Calculated properties

Calculations on rhombohedral CGe₄Si₅ [R3m] with LDA yield a density of states N(E) averaged over approximately EF ± 0.2 eV of 0.076 states/eV per atom.

Calculations on rhombohedral potassium trichloride (KCl₃) [R3̄m] with r2SCAN yield a heat of formation of -1.13 eV atom⁻¹.

Calculations on tetragonal cadmium aluminum selenide (CdAl₂Se₄) [I4̄2m] (with the lattice vectors of CuAl₂Se₄) with r2SCAN yield a calculated minimum direct energy gap of 2.617 eV. Experimentally, unstrained CdAl2Se4 (I-4) has a band gap of 3.07 eV (single crystal, 85 K, transmittance and reflectance).

With LDA, we obtain for monoclinic AgGeS₂Se [C2/m] (+3% biaxial (001) strain at constant perpendicular cell length) a density of states N(E) averaged over approximately EF ± 0.2 eV of 0.622 states/eV per atom.

Calculations on monoclinic ordered AlSe₀.₇₅S₀.₂₅ [Cm] with r²SCAN+D4 yield a heat of formation of -0.88 eV atom⁻¹.

With HSE06, we obtain for AgBiF4 [I41/amd] (+2.4% biaxial strain in the (001) plane, other dimensions held) a calculated minimum direct energy gap of 5.111 eV, a strain energy per atom of 8.326 meV/atom and a ⟨σ∥⟩ (tension positive) of 3.380 GPa.

With PBEsol, we obtain for rhombohedral BaCuInZn [R3m] a lowest optical phonon frequency at Γ (imaginary shown as negative) of 63.48 1/cm, a phonon contribution to the basal-plane electrical resistivity at room temperature of 27.64 micro-ohm cm, a phonon contribution to the c-axis resistivity at room temperature of 80.45 micro-ohm cm, a λ of 0.684 and an electronic mean free path ℓ at room temperature of 5.586 nm.

With PET-OMat-S (machine-learned potential), we obtain for tetragonal Al₃BaGa₄ [P4/mmm] a heat of formation of -0.22 eV atom⁻¹.

Calculations on orthorhombic CHfN₃V₃ [Amm2] with TM yield a density of states N(E) averaged over approximately EF ± 0.2 eV of 0.531 states/eV per atom.

Calculations on tetragonal ordered Mg₀.₅Zn₀.₅O [I4₁/amd] with PET-MAD-S 1.6 (machine-learned potential) yield a mean κ_lat (T = 300 K) of 14.16 W/m·K, a 300 K lattice thermal conductivity (LTC) transverse to the c axis of 14.55 W/m·K, a lattice thermal conductivity parallel to c (300 K) of 13.38 W/m·K and a κl,avg (300 K, no isotope scattering) of 14.34 W/m·K.

With r2SCAN, we obtain for tetragonal Ag₂NiSnTe₄ [I4̄2m] a volume per atom of 30.3 A^3/atom.

Calculations on orthorhombic Br₄NaTl₃ [Cmmm] with LDA yield a volume per atom of 31.8 A^3/atom.

With LDA, we obtain for monoclinic O₂SZn₃ [Pm] (remark: doubtful: it includes the strain energy of another functional's geometry) a ΔH_mix relative to ZnO (R3m) and ZnS (R3m) of 100.9 meV/atom.

With PBEsol, we obtain for cubic Al₂NiPt [Fm3̄m] (with the lattice vectors of NiCuAl₂) a density of states N(E) averaged over approximately EF ± 0.2 eV of 0.365 states/eV per atom, an average electron speed at the Fermi level of 8.211 10⁵ m/s, a max. atomic spin moment ms of 0.000 Bohr magnetons, a ħω_p (directional average) of 7.580 eV and a product of resistivity and electron mean free path, averaged over directions of 7.532 10⁻¹⁶ Ω m².

Calculations on monoclinic LaNaS₄Sr₂ [P2/m] with HSE06 yield a calculated minimum direct energy gap of 2.644 eV.

Calculations on C54 titanium digermanide [Fddd] (biaxial ε∥ = -1%, (100) plane) with PBEsol yield a volume per atom of 15.3 A^3/atom. Experimentally, unstrained TiGe2 (Fddd) has a volume of 15.97 Å³/atom (diffraction).